DFT results

Crystal; Space group; Case; Functional; Remark; Result; experimental value
HfO2; -; (100)-oriented slab, slab thickness of about 10 Å; HSE06@PBE; -; electron affinity 2.34 eV; -
Ga4C3; R-3m, #166; -; PBEsol; -; volume 12.3 Å³ per atom; -
AlScY2N4; R-3m, #166; -; PBE; -; calculated gap between filled and empty levels 0.166 eV; -
InAl2GaO6; R3; -; PW91; -; energy of formation -2.40 eV per atom; -
HCdOCl; P63mc, #186; neutral Cd_{i}, 32-atom supercell, referenced to the pure elements; r2SCAN; doubtful: it includes the strain energy of another functional's geometry; defect formation energy 2.64 eV; -
CsCl-type AgSc; -; Mg_{Ag}, 1/16 substitution; r2SCAN; -; density of states within about 0.4 eV of the Fermi level 0.849 states/eV per atom; -
CoNi3O6; R3; -; r2SCAN; doubtful: it includes the strain energy of another functional's geometry; energy of formation -1.14 eV per atom; -
Pt6Si3Ge; C2/m, #12; -; PET-OMat-S (machine-learned potential); -; "transverse speed of sound in a polycrystal 2.144 km/s; elastic Debye temperature 287.3 K"; -
Al6TeS2Se3; -; atomically thin sheet; PET-MAD-S 1.6+D3(BJ) (machine-learned potential); doubtful: the cell and its end members may not have kept one structure; energy of mixing from Al2TeSe and Al2SSe as such sheets -10.1 meV/atom; -
ZnMgO2; P4/mmm, #123; neutral Mg_{Zn}, -0.75% biaxial (001) strain, 32-atom supercell, elemental reference states; PET-MAD-S 1.6 (machine-learned potential); -; defect formation energy -2.83 eV; -
HgCdSTe; P3m1, #156; (11-20) surface plane, t_film = 6.6 Å; HSE06; -; calculated smallest direct gap 2.156 eV; -
InHf2C MAX phase; P63/mmc, #194; -; PBE; -; "lattice constant a 3.327 Å; lattice constant c 14.89 Å; density 11.26 g/cm³; mean distance to the nearest neighbour 2.495 Å; shortest distance between two atoms 2.275 Å"; a = 3.308 Å (powder, X-ray diffraction), density 11.57 g/cm³ (theoretical density from lattice parameters)
Zn6Te2S3Se; Pmm2; -; Stillinger-Weber (force field); -; "shear modulus (Hill average) 31.10 GPa; Young's modulus (Hill average) 83.47 GPa; highest zone-centre vibration of the computed cell 440.1 cm⁻¹; energy of mixing from Zn6S5Se and Zn6Te5Se in the P-4m2 structure 32.10 meV/atom"; -
zinc-blende SnC; -; (110) surface plane, H-terminated 5.3 Å slab; PBEsol; -; calculated band gap 2.24 eV; -
pyrite-type PdF2; -; (001) surface plane, t_film = 10.5 Å; r2SCAN; doubtful: the cells may differ in a second way, such as a distortion that only some of them made, so their differences needn't come from the stated change; ionization potential 6.76 eV; -
AlIn3N4; P3m1, #156; (11-20) surface plane, t_film = 5.1 Å; PBE; -; electron affinity 4.67 eV; -